## Co2SnZn [Fm-3m], +2.4% (110) biaxial strain, out-of-plane dimension fixed
optB88-vdW results
net moment: 0.13 μB/atom

## BN [P-6m2]
HSE results
calculated smallest direct gap: 5.876 eV
experiment: BN (hexagonal layered, P63/mmc): smallest direct gap 6.36 eV (film, 300 K, photocurrent excitation spectroscopy)

## C2CrMoTaV [P4mm], -2% [110] uniaxial strain
HSE results
calculated band gap: 0.00 eV

## φ-AgIn2, -3% equibiaxial strain in (110)
r²SCAN+D4+SOC results
density of states within about 0.2 eV of the Fermi level: 0.359 states/eV per atom
mean in-plane stress, positive in tension: -1.812 GPa

## Co2MnSn [Fm-3m], -1.5% [110] uniaxial strain
r²SCAN+rVV10 results
net moment: 1.29 μB/atom
experiment: unstrained Co2MnSn (Fm-3m): saturation moment per atom 1.27 μB

## O3PtSr [Cmcm]
GGA-PBEsol results
shear modulus (Hill average): 73.06 GPa
Young's modulus (Hill average): 190.3 GPa
Poisson's ratio (Hill average): 0.302
longitudinal speed of sound in a polycrystal: 5.366 km/s
transverse speed of sound in a polycrystal: 2.857 km/s

## AuCuRb2Se2 [C2/m]
SevenNet-0 (machine-learned potential) results
shear modulus (Hill average): 7.03 GPa
Young's modulus (Hill average): 18.39 GPa
Poisson's ratio (Hill average): 0.307
longitudinal speed of sound in a polycrystal: 2.324 km/s
transverse speed of sound in a polycrystal: 1.226 km/s
elastic Debye temperature: 124.9 K

## Nb2S [P4/nmm], +2% uniaxial strain along [110]
r²SCAN+D3(BJ) results
remark: without LO-TO splitting
top optical phonon: 322 cm-1

## BrClCu [P21/m], at the lattice parameters of AgBrCl
r²SCAN+D3(BJ) results
calculated band gap: 0.42 eV

## CsMgAgS2 [Cmme], -1.5% biaxial strain in the (010) plane
GGA-PBEsol results
lowest optical phonon at the zone centre (negative if imaginary): 29.35 cm⁻¹

## Pd5Sr [P6/mmm]
HSE results
energy of formation: -0.45 eV/atom

## trigonal BaSi2, -1.5% equibiaxial strain in (11-20)
DFT-LDA results
density of states within about 0.2 eV of the Fermi level: 0.346 states/eV per atom
Drude plasma energy (mean over directions): 3.921 eV

## In2N5Sc2Y [R3m]
r²SCAN results
remark: doubtful
mean lattice thermal conductivity at 300 K: 9.137 W/(m K)
lattice thermal conductivity along the c axis at 300 K: 6.625 W/(m K)
mean lattice thermal conductivity at 300 K with a single isotope of each element: 9.144 W/(m K)

## BiOS2Sb [Ima2]
SevenNet-0 (machine-learned potential) results
lowest optical phonon at the zone centre (negative if imaginary): -111.8 cm⁻¹

## Ba2Br3H3O3Sr [R3], +2% [11-20] uniaxial strain
r²SCAN results
calculated band gap: 4.80 eV

## InV3 [Pm-3n]
r²SCAN results
remark: doubtful; without LO-TO splitting
top optical phonon: 250 cm-1

## F6In2MgZn [Fm-3m]
GW (G₀W₀@r²SCAN) results
calculated band gap: 4.89 eV

## Nb2Pt [P4/nmm]
r²SCAN results
density of states within about 0.2 eV of the Fermi level: 0.770 states/eV per atom

## AuClCs3I2K [Pm], at the lattice parameters of Cs3RbAuI2Cl
r²SCAN results
mean distance to the nearest neighbour: 3.557 Å
mean distance from the K site to its 6 nearest neighbours: 3.570 Å

## HfGeSe [P4/nmm]
PET-OMAD-S (machine-learned potential) results
shear modulus (Hill average): 68.18 GPa
Young's modulus (Hill average): 170.4 GPa
elastic constant C11: 184.0 GPa
elastic constant C12: 89.07 GPa
elastic constant C13: 70.46 GPa
elastic constant C33: 193.1 GPa

## Ni2OSe [Fmmm]
AM05 results
density of states within about 0.4 eV of the Fermi level: 0.785 states/eV per atom

## LaPtGe3 [I4mm]
HSE results
density of states within about 0.2 eV of the Fermi level: 0.199 states/eV per atom
shear modulus (Hill average): 43.87 GPa
Young's modulus (Hill average): 115.8 GPa
elastic constant C11: 152.9 GPa
elastic constant C12: 96.22 GPa
elastic constant C13: 74.06 GPa

## Ag2AlPd2 [I4/mmm]
EAM (force field) results
remark: doubtful: it relaxed to a cell whose proportions differ from the given one's by over 8%
bulk modulus: 126 GPa

## GeSi3 [Cc], +3% uniaxial strain along [100], other dimensions held
MS-B86bl results
density of states within about 0.2 eV of the Fermi level: 0.037 states/eV per atom